tetragonal K₂ZnCl₂F₂ (I4/mmm) by DFT-r2SCAN -> field gradient Vzz (K) 1.27 ×10²¹ V/m², field gradient's asymmetry (K) 0.00, quadrupole coupling size (K) 1.85 MHz, highest NQR line (K) 0.926 MHz, field gradient Vzz (Zn) -3.34 ×10²¹ V/m², field gradient's asymmetry (Zn) 0.00
monoclinic Rb₂Cd₂PdBr₈ (C2/m) by r2SCAN+rVV10 -> mean Bader basin volume (Rb) 27.4 Å³, mean Bader basin volume (Cd) 18.7 Å³, mean Bader basin volume (Pd) 19.8 Å³, mean Bader basin volume (Br) 34.8 Å³
tetragonal Ba₂Pt₄Ge₃Sb (P4̄m2) by DFT-r2SCAN -> reflectance (450 nm) 43 %, reflectance (550 nm) 59 %, reflectance (633 nm) 58 %, reflectance (650 nm) 57 %
orthorhombic Sc₃VC₃ (Cmcm) by DFT-r2SCAN -> resistivity times mean free path along worst axis 377 ×10⁻¹⁶ Ω m²
orthorhombic Au₄SnSb₃ (Imm2) by DFT-r2SCAN -> shear modulus 18.4 GPa, Young's modulus 51.7 GPa, Poisson ratio 0.41, density 11.2 g/cm³, hydrostatic bulk modulus 90.6 GPa, universal anisotropy index 0.97
orthorhombic Mg₄(CN₂)N₂ (Pnma) by DFT-r2SCAN -> energy above hull 77 meV/atom, cohesive energy 4.51 eV/atom, density 2.74 g/cm³
hexagonal Zn₂V₃O₈ (P6₃mc) by DFT-HSE06 -> calculated band gap 2.40 eV
C5H9Cl4FeN2 (P21) by r2SCAN+rVV10 -> electron density of states mass 17 m_e, effective density of conduction states at 300 K 1.8e+21 per cm³, distance to the next conduction band of its spin 0.01 eV, hole mass 8.5 m_e, hole density of states mass 9.5 m_e, effective density of valence states at 300 K 7.4e+20 per cm³
monoclinic Sm₂O₃ by DFT-r2SCAN -> volume 14.9 Å³/atom; vs measured: volume = 14.97 Å³/atom (diffraction)
DyTmO2(CN2) (P3m1) by DFT-HSE06 (remark: 4f levels left out) -> calculated band gap 5.23 eV
tetragonal TiNi₂Ru (P4/mmm) by DFT-r2SCAN -> mean Bader charge (Ti) 1.45 e, mean Bader charge (Ni) -0.38 e, mean Bader charge (Ru) -0.68 e
rhombohedral TaNb₆Ni₆ (R3̄m) by DFT-r2SCAN -> field gradient Vzz (Ta) -13.4 ×10²¹ V/m², field gradient's asymmetry (Ta) 0.00, quadrupole coupling size (Ta) 1023 MHz, highest NQR line (Ta) 219 MHz, field gradient Vzz (Ni) -0.90 ×10²¹ V/m², field gradient's asymmetry (Ni) 0.20
tetragonal Ba₂Au₄GaSn₃ (P4̄m2) by DFT-r2SCAN -> unscreened plasma energy of free electrons 4.84 eV, least unscreened plasma energy over polarisations 3.89 eV, lowest plasmon 10.83 eV, plasmonic quality −ε1/ε2 at 633 nm 0.29, sunlight absorbed by an opaque piece 39 %, daylight through a 10 nm film 31 %
clinopyroxene CaZnGe2O6 (C2/c) by DFT-r2SCAN -> mean Bader basin volume (Ca) 11.7 Å³, mean Bader basin volume (Zn) 8.7 Å³, mean Bader basin volume (Ge) 7.8 Å³, mean Bader basin volume (O) 13.9 Å³
vaterite CaCO₃ (C2/c) by DFT-r2SCAN -> volume 12.5 Å³/atom; vs measured: volume = 12.03 Å³/atom (diffraction)
BaSr2Cu3O6 (P4/mmm) by DFT-r2SCAN -> nearest neighbours (Cu–O) 1.76 Å, nearest neighbours (Sr–O) 2.61 Å, nearest neighbours (Ba–O) 2.74 Å
beta-Si₃N₄ (P6₃/m) by DFT-r2SCAN -> bulk modulus 255 GPa; vs measured: bulk modulus = 270 GPa (equation of state)
tetragonal MnPt₉In₂ (P4/mmm) by DFT-r2SCAN -> net magnetic moment 0.38 μB/atom
orthorhombic LaGaSb₂ (C222₁) by r2SCAN+rVV10 -> quadrupole coupling size (Ga) 26.2 MHz, highest NQR line (Ga) 13.2 MHz
cubic La₃Ni₃Bi₄ (I4̄3d) by DFT-r2SCAN -> field gradient Vzz (La) 6.58 ×10²¹ V/m², field gradient's asymmetry (La) 0.00, quadrupole coupling size (La) 32.8 MHz, highest NQR line (La) 7.02 MHz, field gradient Vzz (Ni) 0.53 ×10²¹ V/m², field gradient's asymmetry (Ni) 0.00
monoclinic K₂LiBP₂O₈ (P2₁/c) by DFT-r2SCAN -> nearest neighbours (B–O) 1.46 Å, nearest neighbours (P–O) 1.50 Å, nearest neighbours (Li–O) 1.91 Å, nearest neighbours (K–O) 2.57 Å
tetragonal Sr₂Pd₄GaSn₃ (P4̄m2) by DFT-r2SCAN -> unscreened plasma energy of free electrons 4.90 eV, least unscreened plasma energy over polarisations 3.86 eV, lowest plasmon 12.07 eV, plasmonic quality −ε1/ε2 at 633 nm 1.4, sunlight absorbed by an opaque piece 30 %, daylight through a 10 nm film 46 %
orthorhombic Sr₂Ni₅Ge₄ (Fmmm) by DFT-r2SCAN -> colour CIELAB (L*) 74, colour CIELAB (a*) -1, colour CIELAB (b*) 6, colour CIELAB (C*) 6
orthorhombic NH₄CH₂NS₂ (Pca2₁) by r2SCAN+SOC -> valence spin splitting 10 meV, conduction spin splitting 0.00 meV
tetragonal Ba₂Ag₃AuGa₄ (P4̄m2) by DFT-r2SCAN -> mean Bader basin volume (Ba) 26.5 Å³, mean Bader basin volume (Ag) 24.3 Å³, mean Bader basin volume (Au) 26.9 Å³, mean Bader basin volume (Ga) 20.3 Å³
orthorhombic Mn₃RuN (Pmmm) by DFT-r2SCAN -> electrons per atom (filled shells, Mn 3d) 5.5, band centre from the Fermi level (filled shells, Mn 3d) -3.07 eV, electrons per atom (filled shells, Ru 4d) 7.5, band centre from the Fermi level (filled shells, Ru 4d) -2.40 eV, electrons per atom (filled shells, N 2p) 4.4, band centre from the Fermi level (filled shells, N 2p) -5.84 eV
C11H12N4O (C2/c) by r2SCAN+rVV10 -> formation energy -0.14 eV/atom
TmCoGe (Pnma) by DFT-r2SCAN (remark: metallic, and in good metals electrons carry most of the heat) -> bulk over shear modulus 1.44, longitudinal sound speed 4.51 km/s, transverse sound speed 2.71 km/s, mean sound speed 3.00 km/s, Debye temperature 347 K, minimum lattice thermal conductivity 0.84 W/(m K)
Sc3Ru3GaGe2 (P-62m) by DFT-r2SCAN -> permittivity at 633 nm (ε1) 5.9, permittivity at 633 nm (ε2) 21
monoclinic BaAuSe₃ (P2₁/m) by r2SCAN+rVV10 -> nearest neighbours (Se–Se) 2.39 Å, nearest neighbours (Au–Se) 2.46 Å, nearest neighbours (Ba–Se) 3.28 Å
orthorhombic HfTa₂Rh₅ (Pbam) by DFT-r2SCAN -> reflectance (450 nm) 55 %, reflectance (550 nm) 54 %, reflectance (633 nm) 56 %, reflectance (650 nm) 56 %
Zr5C4O (R-3m) by DFT-r2SCAN (remark: metallic, and in good metals electrons carry most of the heat) -> bulk over shear modulus 1.42, longitudinal sound speed 7.97 km/s, transverse sound speed 4.80 km/s, mean sound speed 5.31 km/s, Debye temperature 673 K, minimum lattice thermal conductivity 1.8 W/(m K)